Computed values

DFT-r2SCAN run on CaLaScHfO6 in P21 finished: bulk modulus = 167 GPa
r2SCAN+rVV10 run on MnPt2AsF3 in Imma finished: energy of formation = -1.7 eV per atom
DFT-r2SCAN run on tetragonal La4Ni3O10 finished: volume = 12 Å³ per atom [expt.: La4Ni3O10 (Cmce): volume = 12.16 Å³/atom (diffraction)]
DFT-r2SCAN run on Fe6CoPt in Pm-3, (1 1 0) face finished: work function = 4.0 eV
DFT-r2SCAN run on YMgGaO4 in P-1 finished: calculated least direct gap = 3.81 eV
DFT-r2SCAN run on Mn2Co3Ir in P-3m1 finished: net moment = 2.3 μB per atom
DFT-r2SCAN run on Ta5Ga2P in I4/mcm finished: shear modulus = 96 GPa, Young's modulus = 249 GPa
DFT-r2SCAN run on Mo3B2C in Cmmm finished: net moment = 0.0 μB per atom
DFT-r2SCAN run on RbLi(NO3)2 in Pc finished: shear modulus = 7 GPa, Young's modulus = 18 GPa
PET-MAD, harmonic, on a structure that the potential relaxed and DFT didn't run on Ta5Ge in P-3c1 finished: lowest optical phonon at Γ (negative if imaginary) by a learned potential = 78 cm⁻¹, highest phonon at Γ without the LO shift by a learned potential = 225 cm⁻¹, lowest phonon among the waves that double the cell (negative if imaginary) by a learned potential = 44 cm⁻¹, most imaginary phonon (negative, or 0 if there is none) by a learned potential = 0 cm⁻¹, top of the phonon spectrum by a learned potential = 225 cm⁻¹, mean phonon frequency by a learned potential = 133 cm⁻¹
DD-RSH-CAM with spin-orbit coupling run on SrCO3 in P63/m finished: calculated excess of the least direct gap over the band gap by DD-RSH-CAM = 0.12 eV
DFT-PBEsol run on Ca2LuBe2Si3 in Cmcm finished: density = 3.95 g/cm³, states at Fermi level = 0.55 per eV per atom
r2SCAN+U run on Li2MgO2 in I41/acd, no spin finished: volume = 10 Å³ per atom
DFT-r2SCAN run on FeNi4GeTe2 in R3m finished: density = 7.51 g/cm³, cohesive energy = 4.09 eV/atom, states at Fermi level = 0.513 per eV per atom
AFQMC on cohesion (against r2SCAN+rVV10) run on Al3SbAs2 in Imm2 finished: correction by AFQMC to the cohesive energy = -0.07 eV per atom
DFT-r2SCAN run on Fe5ZnN2 in Cmmm finished: shear modulus = 84 GPa, Young's modulus = 219 GPa
DFT-r2SCAN run on Zn2Sc2O5 in Pca2_1 finished: volume = 11 Å³ per atom
DFT-r2SCAN run on V6Fe12Ga5Ge in Cmmm finished: volume = 12 Å³ per atom
r2SCAN+rVV10 run on AuRhGe2S6 in C2/c finished: energy of formation = -0.4 eV per atom
r2SCAN+U run on BiFe2SbO6 in Cmc21 finished: energy above competing phases = 61 meV/atom
r2SCAN+U run on CoIr2O4 in Fd-3m finished: bulk modulus = 197 GPa
r2SCAN+DMFT at 300 K with a fixed double counting, paramagnetic run on Co3PdAs2 in P4mm, double counting: fixed, bands: r2scan, kelvin: 300 finished: paramagnet's gap by DMFT = 0.0 eV, paramagnet's largest lasting local moment along one axis by DMFT = 0.52 μB, largest instantaneous local moment along one axis by DMFT = 1.53 μB
DFT-r2SCAN run on Li8LuScTi4Te13 in P3m1 finished: volume = 25 Å³ per atom
DFT-PBEsol run on Mg3W7N12 in P-31m finished: energy of formation = -0.8 eV per atom
DFT-r2SCAN run on Li2Se in Pnma finished: shear modulus = 17 GPa, Young's modulus = 45 GPa
r2SCAN+rVV10 run on chalcopyrite MgSiN2, (1 1 0) face finished: surface energy = 2.5 J/m²
DFT-r2SCAN run on ScPtGa in Pnma, (100) surface finished: surface energy = 1.5 J/m²
r2SCAN+U run on CoCO3 in R-3c finished: energy to give off O2 = 5.08 eV per molecule, mass that the first step gives off as O2 = 40.4 %
r2SCAN+DMFT at 600 K with U = 7.6 eV and a fixed double counting, paramagnetic run on Co3Ni in Pm-3m, u: 7.6, double counting: fixed, bands: r2scan, kelvin: 600 finished: paramagnet's gap by DMFT = 0.0 eV, paramagnet's largest lasting local moment along one axis by DMFT = 0.77 μB, largest instantaneous local moment along one axis by DMFT = 1.59 μB
DFT-r2SCAN run on EuPtTiTe5 in C2/m (remark: the magnetic order is undecided) finished: net moment = 0.9 μB per atom
DFT-r2SCAN run on Tb2MgS4 in Fd-3m finished: density = 4.48 g/cm³, energy above competing phases = 20 meV/atom [expt.: Tb2MgS4 (MnY2S4 type): density = 5.15 g/cm³ (X-ray)]
DFT-r2SCAN run on LaRhB in Amm2 finished: density = 7.79 g/cm³, energy above competing phases = 52 meV/atom, cohesive energy = 5.89 eV/atom, states at Fermi level = 0.24 per eV per atom